First-principles data

HfS2, sheet, on the lattice of PtS2 | GGA-PBE (remark: without LO-TO splitting) | maximum zone-center phonon frequency (no LO-TO splitting) 329 cm-1
cubic SnP | r2SCAN+rVV10 (remark: without LO-TO splitting) | maximum zone-center phonon frequency (no LO-TO splitting) 132 cm-1
dhcp Al (P63/mmc), at 1.5 GPa | DFT-LDA (remark: without LO-TO splitting) | maximum zone-center phonon frequency (no LO-TO splitting) 329 cm-1
GeSi3 (R3m), at 0.5 GPa | GFN1-xTB (tight binding) (remark: without LO-TO splitting) | maximum zone-center phonon frequency (no LO-TO splitting) 448 cm-1; vs expt.: Si0.75Ge0.25 (diamond-type random alloy, Fd-3m): highest zone-centre phonon = 502 cm⁻¹ (film, 300 K, Raman scattering)
GaInN2 (P3m1) | r2SCAN meta-GGA (remark: without LO-TO splitting) | maximum zone-center phonon frequency (no LO-TO splitting) 661 cm-1
InGa3S4 (P3m1) | PET-MAD-S 1.6+D3(BJ) (machine-learned potential) (remark: without LO-TO splitting) | maximum zone-center phonon frequency (no LO-TO splitting) 352 cm-1
NiSi (Pmmn), +1.2% [010] uniaxial strain | GGA-PBEsol (remark: without LO-TO splitting) | maximum zone-center phonon frequency (no LO-TO splitting) 415 cm-1; vs expt.: NiSi (Pnma): highest zone-centre phonon = 398 cm⁻¹ (film, Raman scattering at room temperature)
Ni2Pd2Co3 (R3m) | EAM (force field) (remark: without LO-TO splitting) | maximum zone-center phonon frequency (no LO-TO splitting) 299 cm-1
Ge2SSe, sheet, +4% uniaxial strain along the shortest lattice vector, other dimensions fixed | CHGNet 0.3.0 (machine-learned potential) (remark: doubtful: it relaxed to a cell whose proportions differ from the given one's by over 8%; without LO-TO splitting) | maximum zone-center phonon frequency (no LO-TO splitting) 233 cm-1
BiKO2 (P4mm) | revPBE+D3(BJ) (remark: without LO-TO splitting) | maximum zone-center phonon frequency (no LO-TO splitting) 313 cm-1
B2 AlIr | DFT-LDA (remark: without LO-TO splitting) | maximum zone-center phonon frequency (no LO-TO splitting) 295 cm-1
MoWTe4 (P-6m2) | DFT-LDA (remark: without LO-TO splitting) | maximum zone-center phonon frequency (no LO-TO splitting) 295 cm-1
HfGeN2 (P4/mmm) | PET-MAD-S 1.6 (machine-learned potential) (remark: without LO-TO splitting) | maximum zone-center phonon frequency (no LO-TO splitting) 424 cm-1
SrBaSi4 (P2/m) | PET-MAD-S 1.6 (machine-learned potential) (remark: without LO-TO splitting) | maximum zone-center phonon frequency (no LO-TO splitting) 410 cm-1
InBPAs (P3m1) | PET-OMAD-S (machine-learned potential) (remark: without LO-TO splitting) | maximum zone-center phonon frequency (no LO-TO splitting) 798 cm-1
GeSi9 (I-4) | PET-OMat-S (machine-learned potential) (remark: without LO-TO splitting) | maximum zone-center phonon frequency (no LO-TO splitting) 499 cm-1
wurtzite CuCl (P63mc), -0.8% [1-100] uniaxial strain | PET-OMAD-S+D3(BJ) (machine-learned potential) (remark: without LO-TO splitting) | maximum zone-center phonon frequency (no LO-TO splitting) 294 cm-1; vs expt.: unstrained CuCl (F-43m): highest zone-centre phonon = 166 cm⁻¹ (4.2 K, inelastic neutron scattering)
Mo2Ti2CN3 (P3m1) | PET-OMat-S (machine-learned potential) (remark: without LO-TO splitting) | maximum zone-center phonon frequency (no LO-TO splitting) 662 cm-1
PbGeP2 (R3m) | PBE+D3(BJ) (remark: without LO-TO splitting) | maximum zone-center phonon frequency (no LO-TO splitting) 412 cm-1
NiI2, sheet | PBEsol+U (remark: not the ground state; without LO-TO splitting) | maximum zone-center phonon frequency (no LO-TO splitting) 188 cm-1
YAlN2 (P3m1) | GGA-PBE (remark: without LO-TO splitting) | maximum zone-center phonon frequency (no LO-TO splitting) 692 cm-1
hexagonal MgB2 | MACE-MPA-0 (machine-learned potential) (remark: without LO-TO splitting) | maximum zone-center phonon frequency (no LO-TO splitting) 584 cm-1
SrTiNi2As2 (R3m) | PET-OMat-S (machine-learned potential) (remark: without LO-TO splitting) | maximum zone-center phonon frequency (no LO-TO splitting) 304 cm-1
In2SeS (P-6m2) | DFT-LDA (remark: without LO-TO splitting) | maximum zone-center phonon frequency (no LO-TO splitting) 282 cm-1